| Compound | Symmetry | Method | Remark | Atomic volume [Å3/atom] | observed |
|---|---|---|---|---|---|
| monoclinic CaBrCl | P2/m, monoclinic | DFT (PBEsol) | - | 30 | - |
| Pb4SeSTe2 | P4/mmm | DFT (PBEsol) | - | 30 | - |
| Zr2SnPtS8 | C2/m | CHGNet 0.3.0+D3(BJ) (machine-learned potential) | - | 21 | - |
| TaNbW2O8 | Cmm2 | PET-OMAD-S (machine-learned potential) | - | 11 | - |
| cubic Zn$_4$Se$_3$S | P$\bar{4}$3m, cubic | rSCAN | - | 22 | - |
| Ag | - | MACE-MPA-0 (machine-learned potential) | - | 18 | volume 16.87 Å³/atom (diffraction) |
| rock-salt ZrC | - | DFT (PBEsol) | - | 13 | volume 12.98 Å³/atom (298 K, diffraction) |
| monoclinic Ge$_3$SiO$_8$ | P2/m, monoclinic | CHGNet 0.3.0 (machine-learned potential) | - | 9 | - |
| orthorhombic Sn$_4$SiGe$_3$O$_{16}$ | Pmm2, orthorhombic | rigid-ion Morse (force field) | - | 11 | - |
| monoclinic AlInO$_3$ | C2/m, monoclinic | MACE-MPA-0 (machine-learned potential) | - | 12 | - |
| tetragonal Zn$_5$MgO$_6$ | P$\bar{4}$m2, tetragonal | MACE-MPA-0+D3(BJ) (machine-learned potential) | - | 15 | - |
| monoclinic Sb$_4$SeTe$_5$ | Cm, monoclinic | DFT (PBEsol) | - | 31 | - |
| In2GaAlO6 | R3 | MACE-MPA-0 (machine-learned potential) | - | 11 | - |
| tetragonal Mn$_2$CsP$_2$ | I4/mmm, tetragonal | DFT (PBE) | - | 22 | volume 23.87 Å³/atom (diffraction) |
| cubic Na$_4$HF$_3$ | Pm$\bar{3}$m, cubic | PW91 | - | 13 | - |
| monoclinic Sb$_2$Y$_3$Al$_3$N$_8$ | Pm, monoclinic | PET-OMat-S+D3(BJ) (machine-learned potential) | - | 14 | - |
| cubic CdCa$_3$Rb$_4$Cl$_{12}$ | Im$\bar{3}$m, cubic | SevenNet-l3i5+D3(BJ) (machine-learned potential) | - | 30 | - |
| Ta | Im-3m | SevenNet-0 (machine-learned potential) | - | 18 | volume 18.06 Å³/atom (diffraction) |
| monoclinic SiO$_2$ | P2$_1$, monoclinic | MACE-MPA-0 (machine-learned potential) | - | 16 | SiO2 (P3221): volume 12.55 Å³/atom (diffraction) |
| monoclinic W$_2$MgCdO$_8$ | P2, monoclinic | PET-MAD-S 1.6 (machine-learned potential) | - | 12 | - |
| rhombohedral Sr$_3$Ba$_3$K$_2$ | R3m, rhombohedral | SevenNet-l3i5 (machine-learned potential) | - | 59 | - |
| rhombohedral Ti$_2$NiMnO$_6$ | R3, rhombohedral | DFT (PBE) | not the ground state | 11 | - |
| hexagonal SnAgAu$_2$ | P$\bar{6}$m2, hexagonal | DFT-LDA | - | 20 | - |
| Ti2ZrCN2 | I4mm | r2SCAN meta-GGA | - | 11 | - |